Simulation summary

formula	space group	functional	cell volume per atom [A^3/atom]	expt.
CaSr₃Te₄	Cmmm	r2SCAN+rVV10	36	-
Ta5As4	I4/m	DFT-r2SCAN	19	volume = 18.29 Å³/atom (diffraction)